## MgCN2 (magnesium cyanamide) (R-3m), -1% axial strain in the [11-20] direction
LDA results
theoretical lowest direct bandgap: 4.385 eV

## ZnTiIrGa (F-43m)
HSE03 results
theoretical lowest direct bandgap: 0.999 eV

## Mg5S2Te3 (I-4m2), +5.4% shear, axes [110] and [001]
HSE12 results
theoretical lowest direct bandgap: 3.331 eV

## AlBAs2 (P-4m2), under biaxial strain of -0.5% in the (001) plane
LDA results
theoretical lowest direct bandgap: 0.687 eV

## SnSi7 (P-4m2), under biaxial strain of -0.5% in the (001) plane
TASK results
theoretical lowest direct bandgap: 0.774 eV

## wurtzite gallium phosphide, under biaxial strain of +1% in the (11-20) plane
HSE06 results
theoretical lowest direct bandgap: 2.171 eV
measured: GaP (P63mc): band gap = 2.19 eV (nanostructure, film, 10 K, photoluminescence excitation)

## Al2PbBr6 (R3), using the Ga2PbBr6 cell parameters
LDA results
theoretical lowest direct bandgap: 2.471 eV

## KNaLiVTe4 (I-4)
HSEsol results
theoretical lowest direct bandgap: 1.201 eV

## Ag2CdI4 (I-42m), +2.4% biaxial strain in the (100) plane
OFR2 results
theoretical lowest direct bandgap: 1.837 eV

## SrZnO2 (strontium zinc oxide) (R-3m), under 3 GPa pressure
DD-RSH-CAM results
theoretical lowest direct bandgap: 6.209 eV
measured: SrZnO2 (Pnma): band gap = 3.95 eV (nanostructure, optical absorption edge)

## BeCu2I4 (I-42m)
HSE06 results
theoretical lowest direct bandgap: 3.719 eV

## AlBNP (Pmc21), under biaxial strain of +1% in the (001) plane
HSE12s results
theoretical lowest direct bandgap: 1.788 eV

## SnCl3 (C2/m)
HSE06+D3 results
theoretical lowest direct bandgap: 3.954 eV

## Hg4SnPb3S4 (P3m1)
HSE12s results
theoretical lowest direct bandgap: 0.390 eV

## PbTiF6 (Fm-3m), -1.5% uniaxial strain along [001]
HISS results
theoretical lowest direct bandgap: 5.890 eV

## orthorhombic tridymite (SiO2) (C2221)
r²SCAN-L results
theoretical lowest direct bandgap: 5.948 eV
measured: SiO2 (P42/mnm): optical gap = 8.75 eV (single crystal, 290 K, optical absorption threshold)

## InAl3Sb4 (P-4m2)
HSE06@PBE results
theoretical lowest direct bandgap: 1.676 eV

## Sn2F3Cl (Cmcm)
HSE06 results
theoretical lowest direct bandgap: 4.042 eV

## BeSe (beryllium selenide) (P42/mnm), -1% axial strain in the [001] direction
PBEsol0 results
theoretical lowest direct bandgap: 4.992 eV
E_strain: 0.905 meV/atom
longitudinal stress in uniaxial tension (+) or compression (−): -1.474 GPa
measured: unstrained BeSe (zincblende, F-43m): smallest direct gap = 5.5 eV (direct gap at zone centre)

## Ag2ZnF4 (I-4)
HSE06 results
theoretical lowest direct bandgap: 3.449 eV
hole effective mass (harmonic mean over directions): 5.484 m_e
Hill shear modulus: 2.79 GPa
isotropic Young's modulus in the Voigt–Reuss–Hill (VRH) scheme: 8.06 GPa
elastic stiffness constant C11: 26.35 GPa
elastic stiffness constant C12: 25.59 GPa

## Ga8P7As (R3m), using the Al8P7As cell parameters
LDA results
theoretical lowest direct bandgap: 1.247 eV

## MgBe2ZnS4 (P-42m), +1% biaxial strain in the (001) plane
evGW0@r²SCAN results
theoretical lowest direct bandgap: 4.955 eV

## K2ThGeSeS3 (Pm), using the K2ThSnSeS3 cell parameters
DD-r²SCANH+SOC results
theoretical lowest direct bandgap: 3.465 eV

## BaZrAs2O8 (C2/m), using the BaTiAs2O8 cell parameters
r2SCAN results
theoretical lowest direct bandgap: 4.632 eV

## Tl2ICl (Amm2), +0.5% biaxial strain in the (001) plane
RS-DDH results
theoretical lowest direct bandgap: 2.634 eV

## CdHgBe5S7 (R3m)
HSEsol results
theoretical lowest direct bandgap: 2.186 eV

## chalcopyrite CuAlSe2 (I-42d), +0.75% uniaxial strain along [110]
PBEsol results
theoretical lowest direct bandgap: 0.914 eV
measured: unstrained CuAlSe2 (I-42d): band gap = 2.67 eV (295 K)

## Ga2AlP2As (Cm)
DD-PBE0 results
theoretical lowest direct bandgap: 2.049 eV

## anatase hafnia (I41/amd), +1% axial strain in the [001] direction
HSE06 results
theoretical lowest direct bandgap: 6.418 eV
measured: unstrained HfO2 (monoclinic, P21/c): smallest direct gap = 5.61 eV (powder, 300 K, diffuse reflectance)

## Ba2AuSb (R-3m)
PBEsol results
theoretical lowest direct bandgap: 0.853 eV

## BaMg2O3 (Immm)
PBEsol results
theoretical lowest direct bandgap: 3.296 eV

## NaLiCdO2 (P3m1), +1.5% biaxial strain in the (11-20) plane
HSE06 results
theoretical lowest direct bandgap: 2.382 eV